Calculated properties

We ran hybrid DFT (HSE06) on PbHgSTe (space group Pmm2) and found that its computed smallest direct gap is 1.494 eV and its hole mass (harmonic mean over directions) is 0.760 m_e.

When VGe2 (space group P6222) (keeping the TiGe2 lattice) is calculated with DFT (PBEsol) (remark: doubtful), the net moment is 0.04 μB/atom.

When La2YNi2 (space group Cmmm) is calculated with DFT (r2SCAN), the density of states within about 0.2 eV of the Fermi level is 0.737 states/eV per atom, the Drude plasma energy (mean over directions) is 3.100 eV and the resistivity times mean free path, ρλ (mean over directions) is 20.78 10⁻¹⁶ Ω m².

When cubic perovskite KTaO3 is calculated with rev-vdW-DF2, the volume is 12.7 Å³/atom. When it is measured, the volume is 12.69 Å³/atom (298 K, diffraction).

When Li8PoTe3 (space group Pm-3m) is calculated with DFT (PBEsol), the mean electronic relative permittivity is 5.273, the long-wavelength refractive index (mean over directions) is 2.296 and the birefringence (extraordinary less ordinary index) is 0.000.

When ScZnGa5 (space group P4/mmm) is calculated with DFT-LDA, the volume is 16.8 Å³/atom.

When PtPbS2Se (space group C2/m) is calculated with rVV10, the volume is 26.2 Å³/atom.

We ran EAM (force field) on WPt2Cu (space group P4/mmm) (remark: without LO-TO splitting) and found that its top optical phonon is 200 cm-1.

We ran DFT-LDA on ZrGe2N4 (space group R3m) and found that its computed band gap is 1.16 eV.

When PdAgZn2 (space group Fm-3m) is calculated with hybrid DFT (HSE06), the lowest optical phonon at the zone centre (negative if imaginary) is 112.9 cm⁻¹.

We ran DFT (PBEsol) on BeZn2CdS4 (space group P-42m) and found that its longitudinal speed of sound in a polycrystal is 5.413 km/s, its transverse speed of sound in a polycrystal is 2.817 km/s and its elastic Debye temperature is 351.4 K.

When RbCdBiBr3Cl3 (space group P1) is calculated with hybrid DFT (HSE06), the elastic Debye temperature is 111.8 K.

We ran DFT (r2SCAN) on Nb5Ni (space group Cmmm) (at 5 GPa) (remark: without LO-TO splitting) and found that its top optical phonon is 260 cm-1.

When MgPb2S2Se (space group I4/mmm) is calculated with hybrid DFT (HSE06), the computed smallest direct gap is 1.683 eV.

When Sn2MoS3Te3 (space group P3m1) is calculated with rVV10, the bulk modulus is 35 GPa.

We ran DFT (PBEsol) on Cu5Si (space group Cmmm) (remark: without LO-TO splitting) and found that its top optical phonon is 282 cm-1.

When Rb2In2PbSn (space group P4mm) is calculated with DFT (r2SCAN), the volume is 36.6 Å³/atom.

We ran hybrid DFT (HSE06) on SrCaGe (space group F-43m) and found that its computed smallest direct gap is 0.926 eV, its hole mass (harmonic mean over directions) is 0.575 m_e, its shear modulus (Hill average) is 21.36 GPa, its Young's modulus (Hill average) is 52.90 GPa, its elastic constant C11 is 77.90 GPa and its elastic constant C12 is 11.54 GPa.

We ran DFT (PBEsol) on Ca2PdNiZn (space group Imm2) (under biaxial strain of -1.5% in the (001) plane) and found that its lowest optical phonon at the zone centre (negative if imaginary) is 105.1 cm⁻¹.

We ran PET-OMAD-S (machine-learned potential) on EuGe2-type CaSi2 and found that its elastic constant C44 is 41.60 GPa, its highest zone-centre vibration of the computed cell is 440.4 cm⁻¹, its Poisson's ratio (Hill average) is 0.298, its longitudinal speed of sound in a polycrystal is 6.015 km/s, its transverse speed of sound in a polycrystal is 3.226 km/s and its elastic Debye temperature is 390.7 K.

We ran BLYP on Zr3MnO (space group Pm-3m) (remark: doubtful: it includes the strain energy of another functional's geometry) and found that its energy of formation is -1.03 eV/atom.

When NaAg2AlF6 (space group Fm-3m) is calculated with DFT (PBEsol), the energy of formation is -2.30 eV/atom.

We ran DFT (PBEsol) on Ta4VN5 (space group P-6m2) and found that its bulk modulus is 357 GPa.

When KNa3S4O10 (space group Pm) is calculated with DFT (PBEsol) (remark: doubtful), the hole mass (harmonic mean over directions) is 5.918 m_e.